Formula, Symmetry, System, lab value, Functional, Remark, Computed band gap [eV]
SrMgO2, "P4/nmm, tetragonal", -, -, B3PW91, -, 5.08
W3Te, Pm-3n, on the lattice of Nb3Te, -, hybrid DFT (HSE06), -, 0.00
PtSn2S3Se3, "P3m1, trigonal", -, -, r2SCAN+rVV10, -, 0.43
La2Sc3P4As, "Imm2, orthorhombic", +1.6% equibiaxial strain in (010), -, DFT (r2SCAN), -, 0.00
FeSi-type RuGe, -, -1% uniaxial strain parallel to [111], "unstrained RuGe (B20 cubic, P213): band gap 0.15 eV (ceramic, electrical resistivity)", GW (G0W0@HSE06), doubtful, 0.51
KIrS2, "R3m, rhombohedral", +3% uniaxial strain parallel to [0001], -, hybrid DFT (HSE06), -, 2.28
Sn3GeSe4, "Cm, monoclinic", under 0.5 GPa, -, DFT (r2SCAN), -, 1.25
Na2ZnO2, "I4/mmm, tetragonal", -, -, DD-r2SCANH, -, 4.60
Ga3Al2P3Sb2, "Imm2, orthorhombic", -2% equibiaxial strain in (001), -, r2SCAN+D3(BJ), -, 0.37
hexagonal Pd2Ge, P-62m, -, -, HISS, -, 0.00
RuCo3, "R-3m, rhombohedral", -, -, HISS, -, 0.00
Ti2PdIn, "P4/mmm, tetragonal", -, -, MS-PBEl, -, 0.00